Computed values

Formula	Symmetry	Method	Result	experiment
CaSnO3	Pnma	PBEsol	a-axis lattice constant 5.687 Å; b-axis length 7.890 Å; unit-cell parameter c 5.506 Å	a = 3.92 Å (perovskite, cubic or pseudocubic cell, on the paper's own axes)
rock salt CNb	-	vdW-DF2	a-axis lattice constant 4.569 Å	a = 4.461 Å (γ, fcc (rock-salt))
delafossite AlCuO2	R-3m	r²SCAN+rVV10	a-axis lattice constant 2.836 Å; unit-cell parameter c 16.921 Å	a = 2.86, c = 16.94 Å (3-layer polytype, powder)
chalcopyrite CuSe2Tl	-	LAK	a-axis lattice constant 6.011 Å; unit-cell parameter c 12.109 Å	a = 5.844, c = 11.65 Å (chalcopyrite, L.T., 298 K)
Heusler AlNbNi2	-	HSE06	a-axis lattice constant 5.938 Å	a = 5.976 Å (experimental value quoted from da Rocha et al.)
corundum-type Mg4O9Ta2	-	MS2	a-axis lattice constant 5.148 Å; unit-cell parameter c 13.988 Å	a = 5.17, c = 14.143 Å (Nb2Mn4O9 type)
orthorhombic Cs2O4S	-	vdW-DF-cx	a-axis lattice constant 8.258 Å; b-axis length 6.210 Å; unit-cell parameter c 10.885 Å	a = 6.26 Å (oP28, on the paper's own axes)
In4Te3	Pnnm	r²SCAN+rVV10	a-axis lattice constant 12.838 Å; b-axis length 15.713 Å; unit-cell parameter c 4.454 Å	a = 12.749 Å (single crystal, single-crystal X-ray diffraction, on the paper's own axes)
Cd3As2	I41/acd	B3LYP	a-axis lattice constant 13.154 Å; unit-cell parameter c 25.889 Å	a = 12.67, c = 25.48 Å (α, body-centered tetragonal, single crystal, X-ray Weissenberg photographs)
Cl2NbS2	C2/m	SCAN	a-axis lattice constant 6.299 Å; b-axis length 11.120 Å; unit-cell parameter c 6.849 Å; unit-cell angle β 110.97 deg	a = 6.278, b = 11.091, c = 6.693 Å (crystal structure determination, on the paper's own axes)
β-F2Pb	-	r²SCAN+rVV10	a-axis lattice constant 5.892 Å	a = 5.94 Å (diffraction)
Bi2Ga4O9	Pbam	SCAN	a-axis lattice constant 7.951 Å; b-axis length 8.311 Å; unit-cell parameter c 5.905 Å	a = 7.46, b = 8.058, c = 5.747 Å (293 K, diffraction, on the paper's own axes)